DFT results

Calculations on monoclinic ordered W₀.₅Mo₀.₅Te₀.₇₅S₀.₂₅Se in Pm with optB88-vdW (remark: doubtful: it includes the strain energy of another functional's geometry) yield a mixing enthalpy with respect to Pm WMoS₂Se₂ and Pm WMoTe₂Se₂ of 13.09 meV atom⁻¹.

Calculations on a gallium dopant on a silicon site (next to 2 C) in orthorhombic C3 Ge1 Si4 in Pmm2 (1 in 16) with LDA (remark: doubtful: it includes the strain energy of another functional's geometry) yield a substitution energy of -0.49 eV.

With PBEsol, we obtain for an oxygen dopant on a nitrogen site (site 6 of 6) in trigonal hafnium zirconium tantalum nitride Hf₂ZrTa₃N₆ in P3m1 (1 in 24) a substitution energy of -0.67 eV.

With PBE0, we obtain for rhombohedral scandium aluminum oxide ScAl₃O₆ in R3 (remark: doubtful: it includes the strain energy of another functional's geometry) a mixing enthalpy with respect to R3̄c Sc₂O₃ and R3̄c Al₂O₃ of 46.25 meV atom⁻¹.

With PBE, we obtain for a neutral silicon vacancy (site 4 of 7) in orthorhombic ordered TaWGe₀.₅Si₃.₅ in Imm2 (24-atom cell) a density of states within about 0.4 eV of the Fermi energy of 0.376 states/eV per atom.

Calculations on the (110) surface of B2 HfRu in Pm-3m (13.8 Å film) with PBE yield a density of states within about 0.2 eV of the Fermi energy of 0.548 states/eV per atom.

Calculations on Zn4S3O in P3m1 with PBE yield an average volume per atom of 18.4 Å³ per atom.

Calculations on a bismuth dopant on a tellurium site in rhombohedral ordered Zn₀.₅Hg₀.₅S₀.₅Te₀.₅ in R3m (1 in 7) with PBE+D4 yield a calculated E_LUMO − E_HOMO of 0.000 eV.

Calculations on monoclinic ordered RbSn₂Cl₂.₅Br₂.₅ in Cm with PBEsol (remark: doubtful) yield an effective mass of electrons of 0.45 m_0.

Calculations on trigonal Cd1 N1 Sb1 Si1 in P3m1 with r²SCAN yield a ΔEf of 0.02 eV atom⁻¹.

Measurements on InN (P63mc) find an electron affinity of 5.8 eV. With PBE+D4, we obtain for the (112̄0) face of hexagonal InN (7.0 Å film) an EA of 4.75 eV.

Calculations on the (11-20) surface of Be3ZnS2Se2 in R3m (5.4 Å film) with HSE06 yield an EA of 3.84 eV.

With PBE, we obtain for the (010) surface of In4P2AsSb in Cm (10.9 Å film) a γ_surf of 0.44 J/m^2.

Calculations on a nitrogen dopant on an oxygen site (2-fold site) in rhombohedral Ge1 Hg1 O3 in R32 (1 in 18) with PBE yield a density of states within about 0.4 eV of the Fermi energy of 0.176 states/eV per atom.

Calculations on tetragonal Mo1 O6 Te1 in P4/mmm with r²SCAN yield an effective mass of electrons of 0.24 m_0.

With PBEsol, we obtain for the (110) surface of fluorite-type CoSi2 in Fm-3m (3.8 Å film) a γ_surf of 1.89 J/m^2.

Experimentally, SnSe (B29, Pnma) has a band gap of 0.88 eV. Calculations on rock-salt SnSe in Fm3̄m with HSE06 (remark: doubtful: the step to a band edge, which was taken from another method's bands, may not hold here) yield a calculated Eg of 0.00 eV.

Calculations on the (010) face of monoclinic indium aluminum oxide InAlO₃ in Cc (12.1 Å film) with HSE06 yield a calculated Eg^dir of 3.724 eV.

With RPBE+D3, we obtain for trigonal ordered InP₀.₅Sb₀.₅ in P3m1 an average volume per atom of 31.0 Å³ per atom.

With PBE, we obtain for the (010) surface of MgZnO2 in Cmmm (7.9 Å film) a mean NN distance of 1.914 Å, a film thickness measured between the outermost atomic centers of 6.976 Å and a minimum atomic pair distance r_min of 1.906 Å.

With r²SCAN, we obtain for Y3In2N5 in R-3m a calculated maximum gap around the Fermi energy of 1.865 eV and a calculated E_LUMO − E_HOMO of 1.865 eV.

With MACE-MPA-0 (machine-learned potential), we obtain for orthorhombic ruthenium manganese oxide RuMnO₄ in Cmmm an average volume per atom of 11.0 Å³ per atom.

Calculations on the (100) surface of β-SbO2 in C2/c (8.7 Å film) with PBEsol yield a γ_surf of 1.42 J/m^2.

Calculations on monoclinic ordered Hg₀.₄Zn₀.₆Te₀.₆Se₀.₄ in Cm with PBE yield an average volume per atom of 30.0 Å³ per atom.

With MS2, we obtain for the (001) face of scheelite-type CaMoO₄ in I4₁/a (8.7 Å film) an EA of 4.18 eV.

Measurements on GaTe0.5Se0.5 (alloy, monoclinic, C2/m) find a band gap of 1.8 eV (nanostructure, photoluminescence). Calculations on a sheet of Ga2TeSe in R3m (3 layers) with HSE06@PBE yield a calculated Eg of 1.16 eV.

With optB86b-vdW, we obtain for a sheet of rhombohedral Sc2 Se1 Te2 in R3̄m (1 layer) a cleavage energy of 0.39 J/m^2.

Calculations on a sheet of ordered B₂CSe₀.₅S₀.₅ with revTPSS (remark: doubtful) yield an EA of 3.28 eV.

Calculations on the (001) face of pyrite-type OsSe₂ (8.9 Å film) with PET-OMat-S (machine-learned potential) yield a γ_surf of 1.05 J/m^2.

Calculations on Nb3Au2 in I4/mmm with PBEsol yield a calculated Eg of 0.00 eV.

With GFN1-xTB (tight binding), we obtain for zinc-blende Si₀.₅Ge₀.₅ in F4̄3m a Debye temperature (elastic) of 383.4 K.

With RPBE+D3, we obtain for triclinic ordered Sn₀.₂₅Ge₀.₂₅Si₀.₅O₂ in P1 a hole effective mass (harmonic mean over directions) of 3.193 m_0 and a mixing enthalpy with respect to C2 GeSiO₄ and C2 SnSiO₄ of -5.492 meV atom⁻¹.